DFT results

crystal  symmetry  case  functional  remark  result  measured
WC-type tungsten mononitride  -  +1.5% [0001] uniaxial strain  DFT-r2SCAN  -  lattice constant a 2.839 Å; c-axis length 2.931 Å; mass density 16.06 g/cm^3; mean NN distance 2.199 Å; smallest first-neighbour distance of tungsten 2.199 Å; longest W bond length in the first coordination shell 2.199 Å  WN (hexagonal, WC type (Bh), P-6m2): a = 2.893, c = 2.826 Å (possibly oxygen-containing); unstrained WN (hexagonal, P-6m2): density = 15.94 g/cm³
MgHgS2  P3m1  -  DFT-HSE06  -  enthalpy of formation -0.9 eV atom⁻¹  -
TiNi$_4$Al$_5$  #123  -  DFT-PBEsol  -  enthalpy of formation -0.6 eV atom⁻¹  -
HfZrMn$_4$  #216  parallel spin configuration  DFT (LDA)  -  magnetic moment 0.4 Bohr magnetons per atom  -
BaZrP$_2$  #166  -  PET-MAD-S 1.6 (machine-learned potential)  -  arithmetic mean of the Voigt and Reuss shear moduli 50.67 GPa; Young's modulus (Voigt–Reuss–Hill average) 123.5 GPa; c$_{11}$ 134.4 GPa; c$_{12}$ 31.18 GPa; c$_{13}$ 45.57 GPa; c$_{33}$ 146.3 GPa  -
L12 TiCo$_3$  #221  -  DFT-PBEsol  -  avg. Fermi velocity v$_F$ 2.409 10⁵ m/s; largest local magnetic moment (spin contribution) 1.109 Bohr magnetons  -
Zn6SSe2Te3  Aem2  -  DFT (LDA)  doubtful: it includes the strain energy of another functional's geometry  enthalpy of formation -0.5 eV atom⁻¹  -
NbSeSH  R3m  -3% uniaxial strain along [11-20]  rVV10  doubtful  electron effective mass m* 0.72 m_0  -
SnSi3Se8  C2  -  DFT-r2SCAN  -  computed E$_{gap}$ 2.0 eV  -
Cu2HgGeSe2Te2  Fmm2  -  DFT-PBEsol  -  density of states within about 0.4 eV of the Fermi energy 0.168 states/eV per atom  -
SiO2  Cc  +3% shear strain between [010] and [001]  non-SCC DFTB (tight binding)  doubtful: this method may have relaxed the cell to another structure than the given one  E(ε) − E(0) -0.895 meV/atom; shear stress component 0.761 GPa  -
HfTiSSe$_2$Te  #6  +2.25% shear, axes [001] and [010]  PBEsol+DMFT  -  max. long-lived d moment (PM state) 0.060 Bohr magnetons; largest instantaneous d-shell moment m$_{inst}$ 1.486 Bohr magnetons; mass enhancement m*/m 1.087  -
Hf$_2$NbAl  #63  -3% uniaxial deformation along [001], cell otherwise fixed  DFT-PBEsol  -  density of states within about 0.2 eV of the Fermi energy 0.787 states/eV per atom; E(ε) − E(0) 12.04 meV/atom; uniaxial normal stress (compression negative) -7.122 GPa  -
PbGe14Si  P3m1  -  DFT-r2SCAN  -  mass density 5.490 g/cm^3; mean NN distance 2.464 Å; lattice constant a 4.043 Å; c-axis length 26.76 Å; average Pb-site bond length (4 nearest neighbors) 2.650 Å  -
TiAl3-type VPt$_3$  -  -1% [001] uniaxial strain  DFT-r2SCAN  -  lattice constant a 3.877 Å; c-axis length 7.832 Å; mass density 17.94 g/cm^3; mean NN distance 2.742 Å; smallest first-neighbour distance of platinum 2.742 Å; longest Pt bond length in the first coordination shell 2.755 Å  unstrained VPt3 (I4/mmm): a = 3.846, c = 7.796 Å
La$_2$Fe$_{17}$  #166  -  DFT-HSE06  doubtful: it includes the strain energy of another functional's geometry  enthalpy of formation 0.2 eV atom⁻¹  -